First-principles data

tetragonal SnZrPb2O6 [P4mm]
functional: LDA
theoretical smallest valence-to-conduction band gap at the same k-point: 2.401 eV

rhombohedral AlBN2 [R3m]
functional: TPSS
remark: doubtful
harmonic mean of the directional hole effective masses: 0.662 m0

rhombohedral PdPtK4 [R-3m]
functional: PBEsol
Hill shear modulus: 6.91 GPa
VRH Young's modulus: 17.88 GPa
elastic stiffness c11: 23.27 GPa
elastic stiffness c12: 9.41 GPa
elastic stiffness c13: 10.69 GPa

orthorhombic MnKOF3 [Pbam]
functional: r2SCAN
largest atomic spin magnetic moment: 3.240 μ_B

rutile-type FeF2
functional: PBEsol
magnetization M: 0.0 μB/atom
lab value: FeF2 (amorphous): saturation moment per atom = 1.3 μB (film, approximate; saturated at high field, below 21 K, magnetization)

YCo5 [P6/mmm], -0.75% uniaxial strain along [0001]
functional: PBEsol
magnetization M: 1.1 μB/atom
lab value: unstrained YCo5 (P6/mmm): saturation moment per atom = 1.367 μB

monoclinic Pt3Nb5Si8 [Pm]
functional: r2SCAN
ΔEf: -0.5 eV/atom

epsilon-SnCu3 [Pmmn], +1.2% isotropic strain within the (001) plane
functional: SevenNet-l3i5 (machine-learned potential)
cell volume per atom: 14 Å^3/atom
lab value: unstrained SnCu3 (Pmmn): volume = 14.05 Å³/atom (diffraction)

tetragonal Pt3Fe [P4/mmm], under 1.5 GPa
functional: PBEsol
magnetization M: 0.0 μB/atom
lab value: Pt3Fe (disordered fcc, Fm-3m) at ambient pressure: saturation moment per atom = 1 μB (disordered by cold working, low temperature)

orthorhombic NbTa6C7 [Immm], +1% isotropic strain within the (001) plane
functional: LDA
N(E) within ~0.4 eV of EF: 0.328 states/eV per atom

rhombohedral Co2LaSi [R-3m]
functional: SevenNet-0 (machine-learned potential)
cell volume per atom: 17 Å^3/atom

trigonal SnZrS3Se [P3m1], -0.75% [1-100] uniaxial strain
functional: PBE+D3(BJ)
average lateral strain: 0.174 %